## Rb2InScS4 (P2/m)
SCAN results
computed smallest direct gap: 2.115 eV

## tetragonal PbTe3 (P4/mmm)
DFT-PBEsol results
bulk modulus: 50 GPa

## rhombohedral Zn2Sc3InO8 (R-3m), constrained to the Zn2Al3InO8 lattice
DFT-HSE06 results
computed band gap: 5.03 eV

## trigonal ordered ZrS0.25Se1.75 (P3m1)
r²SCAN+D3(BJ) results
volume: 25.2 Å³/atom

## Rb2LiAlF6 (Fm-3m)
evGW0@PBEsol results
computed smallest direct gap: 11.97 eV

## monoclinic Ag2CdSiSSe3 (Cm), +1% isotropic strain within the (001) plane
HSE12 results
volume: 25.1 Å³/atom

## trigonal ordered InP0.75As0.25 (P3m1)
rSCAN results
formation energy: -0.37 eV/atom

## monoclinic InGaAlSb3 (Cc)
DFT-r2SCAN results
volume: 31.0 Å³/atom

## monoclinic Ti5Al2 (C2/m), under an applied pressure of 12 GPa
HISS results
volume: 15.2 Å³/atom

## trigonal VMoN (P31m), constrained to the TiMoN lattice
DFT-r2SCAN results
remark: doubtful
resistivity from phonons at 300 K (in the basal plane): 111.8 μΩ cm
resistivity from phonons at 300 K (along c): 78.38 μΩ cm
electron-phonon coupling constant λ: 1.052
electrons' mean free path at 300 K: 1.351 nm

## orthorhombic In (Cmcm)
N12 results
density of states within about 0.4 eV of the Fermi level: 0.468 states/eV per atom
Drude plasma energy (mean over directions): 10.16 eV
resistivity times mean free path, ρλ (mean over directions): 7.271 10⁻¹⁶ Ω m²
experiment: In (I4/mmm): plasma energy = 10.9 eV (unrestricted Drude plus two-Lorentz fit)

## tetragonal Al3P2Sb (P-4m2)
DFT-HSE06 results
volume: 23.2 Å³/atom

## trigonal CdHgZn2Se4 (P3m1), [11-20]–[1-100] shear strain: +4.5%
DFT-HSE06 results
remark: without LO-TO splitting
highest zone-center phonon frequency: 224 cm-1

## tetragonal CsSnCl3 (I4/mcm), constrained to the CsSnBr3 lattice
DFT-HSE06 results
lowest optical phonon at the zone centre (negative if imaginary): -146.5 cm⁻¹

## monoclinic CdZnSi2Sb2P2 (C2)
SevenNet-l3i5 (machine-learned potential) results
volume: 24.6 Å³/atom

## HgTe (P3221), -2% biaxial strain in the (11-20) plane
DFT-PBEsol results
energy relative to the unstrained cell: 4.609 meV/atom
mean in-plane stress, positive in tension: -1.264 GPa